First-principles data

SevenNet-l3i5 (machine-learned potential) run on C₃Si (space group Pmma), +3% (001) biaxial strain (remark: doubtful: it relaxed to a cell whose proportions differ from the given one's by over 8%) finished: volume = 8.3 Å³ per atom
DFT (r2SCAN) run on Ta₄Al₂CN (space group P3̄1m) finished: volume = 14.0 Å³ per atom
DFT-PBEsol run on Na4Li4HfTiO8 (space group P-1) finished: volume = 11.4 Å³ per atom
DFT (r2SCAN) run on Au₂InGa₂ (space group P6₃/mmc), uniaxial [0001] strain of +2% finished: volume = 20.3 Å³ per atom
DFT-PBEsol run on Co₆Al₅Ga₃ (space group Pm), Pm ordered phase, 75% dissimilar pairs finished: volume = 12.6 Å³ per atom
DFT (r2SCAN) run on MoAgCl₆ (space group R3̄), uniaxial [11̄00] strain of +2% finished: volume = 24.0 Å³ per atom
r²SCAN+rVV10 run on SnPbAs₂ (space group R3m) finished: volume = 25.0 Å³ per atom
DFT (r2SCAN) run on In3AsS3 (space group Cm), -1.5% biaxial strain in the (010) plane finished: volume = 27.4 Å³ per atom
DFT-PBEsol run on K₂In₂S₃Te (space group C2) finished: volume = 31.2 Å³ per atom
DFT (r2SCAN) run on NaAgGa₂Te₄ (space group I4̄2m) finished: volume = 32.2 Å³ per atom
HSE06+D3(BJ) run on 1T-niobium disulphide, P = 1 GPa finished: volume = 17.4 Å³ per atom
DFT-PBEsol run on K₈NaLi₃P₄ (space group Imm2) finished: volume = 27.7 Å³ per atom
DFT (r2SCAN) run on Ta₂GaGe (space group P6₃/mmc) finished: volume = 18.0 Å³ per atom
DFT (r2SCAN) run on Sn₃SeTe₂ (space group P3̄m1) finished: volume = 30.5 Å³ per atom
DFT-PBEsol run on Ta₂Ti₃C₂N₃ (space group P3m1) finished: volume = 10.3 Å³ per atom
EAM (force field) run on Ti5Al (space group Cmmm), +1.6% biaxial strain in the (001) plane finished: volume = 17.5 Å³ per atom
DFT (r2SCAN) run on HfTiAg (space group P4/mmm) finished: volume = 18.7 Å³ per atom
MACE-MPA-0 (machine-learned potential) run on Zn₂Hg₂SSe₂Te (space group Amm2) finished: volume = 27.8 Å³ per atom
PET-OMat-S (machine-learned potential) run on C15 NbCo₂, uniaxial [001] strain of -1.5% finished: volume = 12.6 Å³ per atom [experimental value: unstrained NbCo2 (Fd-3m): volume = 12.95 Å³/atom (diffraction)]
PET-MAD-S 1.6+D3(BJ) (machine-learned potential) run on ScGaBr₆ (space group Fm3̄m) finished: volume = 34.2 Å³ per atom
hybrid DFT (HSE06) run on BaNb₇O₉ (space group P4/mmm) finished: volume = 12.7 Å³ per atom [experimental value: volume = 12.86 Å³/atom (diffraction)]
MACE-MPA-0+D3(BJ) (machine-learned potential) run on C₄Cl₃CoO₄Si (space group R3), P = 3 GPa finished: volume = 15.6 Å³ per atom
DFT-PBEsol run on ZrNiGe₄ (space group P4/mmm), -1% (001) biaxial strain finished: volume = 17.2 Å³ per atom
rev-vdW-DF2 run on Sc6SeTe8 (space group P3m1), +2% biaxial strain in the (0001) plane finished: volume = 29.7 Å³ per atom
MACE-MPA-0+D3(BJ) (machine-learned potential) run on RbSc₅Te₈ (space group C2/m) finished: volume = 30.2 Å³ per atom
GFN1-xTB (tight binding) run on In4AlP4Sb (space group Imm2), +3% biaxial strain in the (001) plane finished: volume = 26.8 Å³ per atom
PET-MAD-S 1.6+D3(BJ) (machine-learned potential) run on BaBiBS4 (space group C2/m) finished: volume = 24.8 Å³ per atom [experimental value: volume = 24.76 Å³/atom (293 K, diffraction)]
r²SCAN+rVV10 run on Fe4O5 (space group Cmcm) (remark: not the ground state) finished: volume = 9.8 Å³ per atom [experimental value: volume = 9.94 Å³/atom (diffraction)]
PET-OMat-S (machine-learned potential) run on Co₅Pd₂ (space group C2/m) finished: volume = 12.3 Å³ per atom
hybrid DFT (HSE06) run on CsLaOTe (space group R3m) finished: volume = 30.2 Å³ per atom
hybrid DFT (HSE06) run on Y₃ScGeBiS₂ (space group Pm) finished: volume = 23.9 Å³ per atom
DFT-PBEsol run on NpP (space group Fm-3m) finished: volume = 21.1 Å³ per atom